First-principles data

orthorhombic PbNi$_{2}$O$_{3}$ (Cmmm, orthorhombic), 4 GPa by r2SCAN meta-GGA => net spin moment 0.2 μ_B/atom
FePtPdNi (Pmmm), +2% uniaxial strain along [010] by r2SCAN meta-GGA => net spin moment 1.3 μ_B/atom
YReFe2Si2 (Cmmm), on the lattice of YReRu2Si2 by optB88-vdW => net spin moment 0.6 μ_B/atom
tetragonal Pb$_{2}$MnHgO$_{4}$ (P4/mmm, tetragonal), 7.5 GPa by RPBE => net spin moment 0.0 μ_B/atom
tetragonal MnCoPt$_{3}$Ni$_{3}$ (P-4m2, tetragonal) by DFT-LDA => net spin moment 0.0 μ_B/atom
CrNbO4 (Cmmm), on the lattice of TiNbO4 by DFT (PBE) => net spin moment 0.5 μ_B/atom
rhombohedral RuCo$_{3}$GeSi$_{3}$ (R3, rhombohedral) by DFT (PBE) => net spin moment 0.1 μ_B/atom
hexagonal LaCoSb (P6$_{3}$/mmc, hexagonal) by DFT (PBE) => net spin moment 0.3 μ_B/atom
Ba4EuHf4S13 (I4/mmm) by PBE+U => net spin moment 0.3 μ_B/atom
cubic perovskite KMnF$_{3}$, collinear AFM, moments changing sign from one (111) plane to the next by DFT (PBE) => net spin moment 0.0 μ_B/atom
hexagonal Zr$_{5}$Co$_{3}$B (P6$_{3}$/mcm, hexagonal) by DFT (PBE) => net spin moment 0.0 μ_B/atom
schafarzikite-type NiSb$_{2}$O$_{4}$ by PBE+U => net spin moment 0.0 μ_B/atom
Sc2MnS4 (Fd-3m), -1.6% uniaxial strain along [001] by PW91 => net spin moment 0.7 μ_B/atom
cubic TiNbCo$_{4}$ (F-43m, cubic) by DFT (PBE) => net spin moment 0.3 μ_B/atom
rhombohedral ordered MnNi$_{2}$In$_{0.5}$Ga$_{0.5}$ (R-3m, rhombohedral), uniaxial strain ε = -3.6% along [1-100] by r2SCAN meta-GGA => net spin moment 1.1 μ_B/atom [lab value: unstrained MnNi2In0.5Ga0.5 (alloy, Fm-3m): saturation moment per atom = 1.034 μB (6 K, SQUID magnetometry)]
rhombohedral Ru$_{2}$MnO$_{6}$ (R-3m, rhombohedral) by r2SCAN meta-GGA => net spin moment 0.2 μ_B/atom
tetragonal EuFe$_{2}$As$_{2}$ (I4/mmm, tetragonal) by PW91 => net spin moment 1.4 μ_B/atom [lab value: EuFe2As2 (Fmmm): saturation moment per atom = 1.4 μB (in a saturating field, along c, 2 K, SQUID magnetometry)]
rhombohedral RhCo (R-3m, rhombohedral) by vdW-DF-cx => net spin moment 1.0 μ_B/atom
V2S3Se (P-6m2), P-6m2 order with 20% unlike pairs by PBE+D3(BJ) => net spin moment 0.3 μ_B/atom
orthorhombic HFeO$_{2}$ (Pmn2$_{1}$, orthorhombic), +6.75% shear, axes [100] and [001] by DFT-LDA => net spin moment 0.2 μ_B/atom
VOBr, atomically thin sheet by DFT (PBEsol) => net spin moment 0.7 μ_B/atom
NaOsCa2O6 (Fm-3m) by DFT (PBE) => net spin moment 0.1 μ_B/atom
cubic VTiO$_{3}$ (Pm-3m, cubic), 4 GPa by DFT (PBE) => net spin moment 0.6 μ_B/atom
tetragonal CoCuAl$_{2}$ (P4/mmm, tetragonal), 6 GPa by DFT (PBE) (remark: doubtful) => net spin moment 0.1 μ_B/atom
rhombohedral ScBi$_{2}$FeO$_{6}$ (R3, rhombohedral), ε = +1.5% along [0001], all other strain components zero by optB88-vdW (remark: not the ground state) => net spin moment 0.5 μ_B/atom
Nb4MnS8 (P63/mmc) by HSEsol (remark: not the ground state) => net spin moment 0.3 μ_B/atom [lab value: net moment = 0.323 μB/atom (at 2 K, by magnetometry, on a single crystal)]
IrCo2NiCu4 (P4/mmm) by DFT (PBEsol) => net spin moment 0.5 μ_B/atom
orthorhombic WV$_{3}$O$_{8}$ (Pmmm, orthorhombic), +2.25% shear, axes [010] and [001] by DFT (PBE) => net spin moment 0.3 μ_B/atom
orthorhombic HMnO$_{2}$ (Cmcm, orthorhombic) by r2SCAN meta-GGA => net spin moment 1.0 μ_B/atom
hexagonal LuNi$_{2}$B (P6$_{2}$22, hexagonal) by DFT (PBE) => net spin moment 0.0 μ_B/atom
VHf2TaO8 (Cmm2) by HSE06 hybrid DFT => net spin moment 0.2 μ_B/atom
PtNiFe2B4 (No. 6) by DFT (PBEsol) => net spin moment 0.0 μ_B/atom